Calculated properties

YO(OH) (Cmc21) | r2SCAN+rVV10 | volume 13 Å³/atom
hexagonal BaSn2 (P6_3mc) | DFT-HSE06 | computed least direct gap 0.35 eV
tetragonal Ag2CdO4 (I4_1/a) | DFT-HSE06 | computed band gap 2.1 eV
triclinic Li2LuYO4 (P-1) | DFT-HSE06 | energy of formation -3.0 eV/atom
trigonal RaNiIO6 (P312) | DFT-r2SCAN | computed least direct gap 0.78 eV
GaPO4 (C2) | DFT-r2SCAN | volume 17 Å³/atom; vs experiment: GaPO4 (P3121): volume = 12.74 Å³/atom (293 K, diffraction)
orthorhombic CsSnBi (Pnma) | DFT-PBE | energy of formation -0.3 eV/atom
monoclinic Fe3Si2 (C2/m) | DFT-r2SCAN | computed band gap 0.0 eV
triclinic Ba3Fe2O6 (P-1) | r2SCAN+U | net moment 0.0 μB/atom
tetragonal Co2NiPd (P4_2/mmc) | DFT-r2SCAN | energy of formation 0.0 eV/atom
monoclinic SrLaFeTcO6 (Pc) | DFT-r2SCAN | energy of formation -2.6 eV/atom
KBePO4 (Pna21) | r2SCAN0 | energy of formation -2.8 eV/atom